[DFT (PBE)] hexagonal HfMg (space group P-6m2): atomic volume = 21.9 Å³/atom
[SevenNet-0 (machine-learned potential)] orthorhombic YGaScInN4 (space group Pmm2): atomic volume = 12.4 Å³/atom
[DFT (PBE)] L10 NiZn (space group P4/mmm): atomic volume = 12.0 Å³/atom; vs measured: volume = 12.19 Å³/atom (diffraction)
[PET-OMAD-S (machine-learned potential)] RbKH2 (space group R-3m): atomic volume = 24.2 Å³/atom
[DFT (PBE)] cotunnite-type BaF2: atomic volume = 18.6 Å³/atom; vs measured: BaF2 (Fm-3m): volume = 19.86 Å³/atom (diffraction)
[DFT-LDA] YVO4 (space group I41/amd): atomic volume = 12.7 Å³/atom; vs measured: volume = 13.28 Å³/atom (diffraction)
[DFT (PBEsol)] tetragonal LuOs2Si2 (space group I4/mmm): atomic volume = 16.1 Å³/atom
[PET-OMAD-S (machine-learned potential)] L12 PdAu3 (space group Pm-3m): atomic volume = 16.3 Å³/atom
[PET-OMAD-S (machine-learned potential)] D022 NbAl3: atomic volume = 15.7 Å³/atom
[DFT (PBEsol)] CrB-type CaSi: atomic volume = 23.1 Å³/atom; vs measured: volume = 24.22 Å³/atom (diffraction)
[MACE-MPA-0 (machine-learned potential)] scheelite SrWO4 (space group I4_1/a): atomic volume = 15.4 Å³/atom
[r2SCAN meta-GGA] monoclinic HfZrO4 (space group C2/m): atomic volume = 14.2 Å³/atom